Calculated properties

crystal	space group	case	functional	remark	V/N [Å3/atom]	measured
CsKRbBiF6	R3	-	PBEsol+D3(BJ)	-	20.5	-
Gd3GaO	Pm-3m	-3.6% uniaxial strain along [001]	r2SCAN meta-GGA	not the ground state	21.3	-
KHI2	R-3m	-	SevenNet-0 (machine-learned potential)	doubtful: it relaxed to a cell whose proportions differ from the given one's by over 8%	50.4	-
Li2Nb2Se3S	P3m1	-1.5% strain applied along the [11-20] axis	r2SCAN meta-GGA	-	17.5	-
YIn2S3	P-3m1	-	HSE06 hybrid DFT	-	24.7	-
Mn6Bi3Se2S	C2/m	-	HSE06 hybrid DFT	not the ground state	22.5	-
Mg2LaHgP3	P6_3/mmc	+2.4% strain applied along the [11-20] axis	DFT (PBEsol)	-	23.8	-
AlN	Fm-3m	+1% isotropic strain within the (001) plane	MEAM (force field)	-	8.7	unstrained AlN (P63mc): volume = 10.43 Å³/atom (diffraction)
RbIn2ClBr2	I4/mmm	-	PET-MAD-S 1.6 (machine-learned potential)	-	36.3	-
RbCdP	P4/nmm	-	optPBE-vdW	-	28.3	-
TiRu2RhAl2	Cmmm	+2.4% strain applied along the [010] axis	r2SCAN+SOC	-	13.8	-
Nb	Im-3m	+2% isotropic strain within the (001) plane	DFT-LDA	-	17.6	unstrained Nb (Im-3m): volume = 18.56 Å³/atom (diffraction)
Ga2AlAs3	P3m1	-	r2SCAN meta-GGA	-	22.8	-
Ge3C	R3m	-0.75% strain applied along the [11-20] axis	DFT (PBEsol)	-	17.0	-
SrAuBi	P6_3/mmc	-	MACE-MPA-0+D3(BJ) (machine-learned potential)	-	28.6	volume = 28.80 Å³/atom (diffraction)
ordered MgS0.25Te0.75	P3m1	-	HSE06 hybrid DFT	-	30.7	-
Ag2FeSnS4	Fmm2	-	HSE06 hybrid DFT	-	23.4	Ag2FeSnS4 (I-42m): volume = 22.57 Å³/atom (diffraction)
CuHgInTe3	Cm	-	vdW-DF-cx	-	32.2	-
Cs3BrI2	P-3m1	-	HSE12	-	56.0	-
AlB3P3As	Pm	-	DFT-LDA	-	13.9	-
LiPdH	P4/mmm	-	r2SCAN+SOC	-	10.1	-
MnNiPtAl	F-43m	-	WC	-	13.2	-
Zr3NiAuCuAl3	P-6	-	r2SCAN meta-GGA	-	17.0	-
MgSe	P4_2/mnm	1.5 GPa	DFT (PBEsol)	-	26.3	-